Within MACE-MPA-0 (machine-learned potential), Cd3Mg2Se4Te [Imm2] is found to have an atomic volume of 30.3 A^3/atom.
Within WC, Ti2NaO4 [Fd-3m] is found to have an atomic volume of 11.5 A^3/atom. Measurements on Ti2NaO4 (Pnma) find a volume of 10.51 Å³/atom (diffraction).
YLaSbAs [R3m] was studied in DFT-PBEsol, where its atomic volume equals 28.4 A^3/atom.
Within DFT-r2SCAN, Pt2BaAs [I-42d] is found to have an atomic volume of 27.6 A^3/atom.
BaPbHgO2Br2 [Cm] was studied in DFT-PBEsol, where its atomic volume equals 24.2 A^3/atom.
antimony telluride (Sb2Te3) [R-3m] (under biaxial strain of +1.5% in the (10-10) plane) was studied in rev-vdW-DF2, where its atomic volume equals 32.4 A^3/atom.
Within DFT-r2SCAN, In4Al2Ba3 [C2/m] (at a pressure of 6 GPa) is found to have an atomic volume of 28.5 A^3/atom.
Within DFT-PBEsol, CaCu2Ga [R-3m] is found to have an atomic volume of 18.5 A^3/atom.
Ti3LuC3 [Cc] was studied in DFT-PBEsol, where its atomic volume equals 12.4 A^3/atom.
Within DFT-PBEsol, Mo2IrPt5 [Amm2] (+1% biaxial strain in the (001) plane) is found to have an atomic volume of 15.0 A^3/atom.
Within PET-MAD-S 1.6 (machine-learned potential), Ru2As3Bi [Pm] is found to have an atomic volume of 18.7 A^3/atom.
Within DFT-PBEsol, TiHfP [P-62m] (under uniaxial strain of +1% in the [11-20] direction) is found to have an atomic volume of 15.8 A^3/atom.
Within DFT-PBEsol, Hg3Ti9CN2 [P-3m1] is found to have an atomic volume of 14.2 A^3/atom.
Within PET-OMAD-S+D3(BJ) (machine-learned potential), orthorhombic barium disilicide (under biaxial strain of -0.75% in the (010) plane) is found to have an atomic volume of 26.0 A^3/atom. When unstrained BaSi2 (Pnma) is measured, the volume is 29.03 Å³/atom (diffraction).
Within PET-OMat-S (machine-learned potential), SnMgAg2Se2Te2 [C2] is found to have an atomic volume of 31.2 A^3/atom.
SnSb2O6 [C2/c] (under biaxial strain of -2.4% in the (001) plane) was studied in DFT-r2SCAN, where its atomic volume equals 12.4 A^3/atom.
Within DFT-r2SCAN, Al10In2AsP7Sb4 [Cm] is found to have an atomic volume of 24.4 A^3/atom.
Ca6SO2Cl6 [P-31m] was studied in HSE06+D3(BJ), where its atomic volume equals 21.8 A^3/atom.
Ni8SbP2 [C2/m] was studied in DFT-r2SCAN, where its atomic volume equals 11.8 A^3/atom.
Within MACE-MPA-0+D3(BJ) (machine-learned potential), CO2 [R-3c] is found to have an atomic volume of 16.2 A^3/atom. Experiment gives CO2 (Pa-3) a volume of 14.82 Å³/atom (150 K, diffraction).
Within PET-OMat-S+D3(BJ) (machine-learned potential), VOBr3 [Aem2] is found to have an atomic volume of 31.6 A^3/atom.
Within PET-MAD-S 1.6+D3(BJ) (machine-learned potential), WMoSSe2Te [P3m1] (-1% biaxial strain in the (0001) plane) is found to have an atomic volume of 20.7 A^3/atom.
TaLaBa2O6 [R-3] was studied in SevenNet-l3i5 (machine-learned potential), where its atomic volume equals 16.6 A^3/atom.
CrRb3O4 [I-42m] was studied in DFT-PBEsol, where its atomic volume equals 20.4 A^3/atom.
ZnFe4Ta [F-43m] was studied in DFT-HSE06 (remark: doubtful), where its atomic volume equals 14.0 A^3/atom.
Within DFT (LDA), AlSbSe [P21/m] is found to have an atomic volume of 27.8 A^3/atom.
Zr2S3 [C2/m] was studied in SevenNet-0 (machine-learned potential), where its atomic volume equals 20.6 A^3/atom.
Within DFT-r2SCAN, Pd2Cu2Sn [C2/m] (+3% biaxial strain in the (001) plane) is found to have an atomic volume of 15.0 A^3/atom.
Within PET-MAD-S 1.6 (machine-learned potential), RhLi7 [Fm-3m] is found to have an atomic volume of 15.3 A^3/atom.
SiBi4Se7 [P-3m1] was studied in rVV10, where its atomic volume equals 28.5 A^3/atom.
Within PET-OMat-S (machine-learned potential), Y4AsSb2Se [Cmmm] is found to have an atomic volume of 27.3 A^3/atom.
Within DFT-HSE06, Cd3Ag2Au4 [C2/m] (under biaxial strain of -2.4% in the (010) plane) (remark: doubtful: the k-mesh, or the interpolation on it, may be too coarse) is found to have an atomic volume of 18.6 A^3/atom.